Simulation summary

According to GGA-PBE, cubic CsSnCl3 (Pm-3m) has a formation enthalpy of -1.49 eV atom⁻¹. At the PBE0 level, zincblende GaP shows a formation enthalpy of -0.54 eV atom⁻¹. In the lab, it shows a formation enthalpy of -102 kJ/mol (cubic). At the r²SCANh level, L21 Ru2HfSn shows a formation enthalpy of -0.81 eV atom⁻¹. According to r2SCAN meta-GGA, rocksalt TaC (Fm-3m) has a formation enthalpy of -0.68 eV atom⁻¹. In the lab, it shows a formation enthalpy of -143.09 kJ/mol (298 K). According to r²SCAN+D4, MoBr3 (Pmmn) has a formation enthalpy of -0.78 eV atom⁻¹. In experiments on MoBr3 (phase not stated), the formation enthalpy is -284 kJ/mol (298 K). According to PBE0, CeMoO4Cl (Pc) has a formation enthalpy of -2.61 eV atom⁻¹. At the r2SCAN meta-GGA level, IrSe2 (Pnma) shows a formation enthalpy of -0.41 eV atom⁻¹. According to HSE06 hybrid DFT, YCd4O(BO3)3 (Cm) has a formation enthalpy of -2.12 eV atom⁻¹. According to vdW-DF3-opt2, ThO2 (Fm-3m) has a formation enthalpy of -4.12 eV atom⁻¹. In experiments on ThO2 (Fm-3m), the formation enthalpy is -1226.4 kJ/mol (fluorite, 298 K, combustion calorimetry). According to vdW-DF-cx, Ag2MoI4O14 (C2/c) has a formation enthalpy of -0.65 eV atom⁻¹. According to optB88-vdW, hemimorphite (Zn4Si2O7(OH)2·H2O) has a formation enthalpy of -1.84 eV atom⁻¹. As measured, it has a formation enthalpy of -3865 kJ/mol for Zn4Si2H4O10 (298.15 K, melt solution calorimetry). At the r²SCANh level, zincblende ZnS (F-43m) shows a formation enthalpy of -1.03 eV atom⁻¹. When it is measured, the formation enthalpy is -201 kJ/mol (sphalerite, 298 K). At the SCAN level, PbVO2(SeO3)F (Pbca) shows a formation enthalpy of -1.86 eV atom⁻¹. At the rVV10 level, YbB6 (Pm-3m) shows a formation enthalpy of -0.41 eV atom⁻¹. At the r²SCAN+rVV10, corrected for spin-orbit coupling level, Tl3TaS4 (I-43m) shows a formation enthalpy of -0.73 eV atom⁻¹. According to AM05, NiAs-type PtSn (P6_3/mmc) has a formation enthalpy of -0.58 eV atom⁻¹. When it is measured, the formation enthalpy is -117.2 kJ/mol (298 K, direct calorimetry).